First-principles data

Compound, Symmetry, System, Theory, Calculated E_gap [eV], experiment
AuAgCuZn, F-43m, -, LDA, 0.00, -
NiAu2Zn, I-4m2, -, r2SCAN+rVV10, 0.00, -
Lu2O2Te, P-3m1, (10-10) in-plane biaxial strain of -1%, GGA-PBEsol, 0.20, -
Bi2Te2Se, Immm, -, HISS, 0.62, Bi2Te2Se (R-3m): band gap = 0.3 eV (n-type)
NbTiWSi6, P2, -, SCAN, 0.00, -
La2Ni2SiP, P-6m2, -, GGA-PBEsol, 0.00, -
diamond cubic Si, -, -, M06-SX, 0.94, "band gap = 1.14 eV (diamond, 298 K)"
HgCd5S4Te2, R3, -, HISS, 1.47, -
α-SnS, Pnma, -, optB88-vdW, 0.91, "band gap = 1.16 eV (orthorhombic (GeS-type, Pnma), single crystal, 20 K, x-polarised optical absorption)"
Ca2AsPS6, R3, "+1% (0001) biaxial strain, out-of-plane dimension fixed", r2SCAN+D3(BJ), 2.64, -
MnGa2S2Se2, P1, -, TASK, 2.74, -
LiHg2BSe4, I-4, -, SOGGA11-X, 3.21, -